Calculated properties

Calculations on tetragonal VGaAl2 (I4/mmm) with DFT (PBEsol) yield a phonon-limited electrical resistivity at 300 K in the lowest-resistivity direction of 22.04 μΩ·cm, a ratio of the resistivity along the least conductive direction to that along the most conductive of 1.24, a ρph(77 K) from Ziman's resistivity formula of 1.88 μΩ·cm, a temperature coefficient of the phonon-limited resistivity at 300 K of 0.41 % per K, an electron momentum relaxation time at 300 K (Drude model) of 80.3 fs and a plasma frequency (PBEsol) of 1.61 eV.
Calculations on hexagonal Sc2CCl (P63/mmc) with DFT (PBEsol) yield a phonon-limited electrical resistivity at 300 K in the lowest-resistivity direction of 19.43 μΩ·cm, a ratio of the resistivity along the least conductive direction to that along the most conductive of 13.71, a ρph(77 K) from Ziman's resistivity formula of 1.88 μΩ·cm, a temperature coefficient of the phonon-limited resistivity at 300 K of 0.444 % per K, an electron momentum relaxation time at 300 K (Drude model) of 14.8 fs and a plasma frequency (PBEsol) of 3.43 eV.
Calculations on L12 LuAl3 (Pm-3m) with DFT (PBEsol) yield a phonon-limited electrical resistivity at 300 K in the lowest-resistivity direction of 7.40 μΩ·cm, a ratio of the resistivity along the least conductive direction to that along the most conductive of 1.00 and a line resistivity at 8 nm linewidth and 300 K (square cross-section) of 25.7 μΩ·cm.
With DFT (PBEsol), we obtain for Fe2P-type dipalladium silicide a phonon-limited electrical resistivity at 300 K in the lowest-resistivity direction of 16.60 μΩ·cm, a ratio of the resistivity along the least conductive direction to that along the most conductive of 1.39, a ρph(77 K) from Ziman's resistivity formula of 4.05 μΩ·cm, a temperature coefficient of the phonon-limited resistivity at 300 K of 0.35 % per K, an electron momentum relaxation time at 300 K (Drude model) of 12.7 fs and a plasma frequency (PBEsol) of 4.34 eV. In the lab, it shows a plasma energy of 2.8 eV (Drude fit to optical constants).
With DFT (r2SCAN), we obtain for CdI2-type iridium ditelluride a phonon-limited electrical resistivity at 300 K in the lowest-resistivity direction of 37.63 μΩ·cm, a ratio of the resistivity along the least conductive direction to that along the most conductive of 2.08, an electrical resistivity due to phonon scattering at 77 K, calculated with Ziman's formula and the r2SCAN functional of 9.22 μΩ·cm, a temperature coefficient of resistivity (TCR) due to electron-phonon scattering at 300 K, calculated with r2SCAN of 0.346 % per K, a Drude relaxation time at 300 K (r2SCAN) of 4.8 fs and an unscreened plasma frequency ωp from the r²SCAN functional of 4.76 eV. When it is measured, the plasma energy is 4.84 eV (single crystal, in the basal plane, 300 K, reflectance).
Calculations on cubic Y3InN (Pm-3m) with DFT (PBEsol) yield a phonon-limited electrical resistivity at 300 K in the lowest-resistivity direction of 22.59 μΩ·cm, a ratio of the resistivity along the least conductive direction to that along the most conductive of 1.00 and a line resistivity at 8 nm linewidth and 300 K (square cross-section) of 48.0 μΩ·cm.
With DFT (PBEsol), we obtain for BaPt (P63/mmc) a phonon-limited electrical resistivity at 300 K in the lowest-resistivity direction of 29.34 μΩ·cm and a ratio of the resistivity along the least conductive direction to that along the most conductive of 1.05.
Calculations on orthorhombic ordered Mg0.4Zn0.6Pt (Pmmm) with DFT (r2SCAN) yield a phonon-limited electrical resistivity at 300 K in the lowest-resistivity direction of 2.80 μΩ·cm, a ratio of the resistivity along the least conductive direction to that along the most conductive of 1.88, an electrical resistivity due to phonon scattering at 77 K, calculated with Ziman's formula and the r2SCAN functional of 0.70 μΩ·cm, a temperature coefficient of resistivity (TCR) due to electron-phonon scattering at 300 K, calculated with r2SCAN of 0.352 % per K, a Drude relaxation time at 300 K (r2SCAN) of 28.1 fs and an unscreened plasma frequency ωp from the r²SCAN functional of 6.90 eV.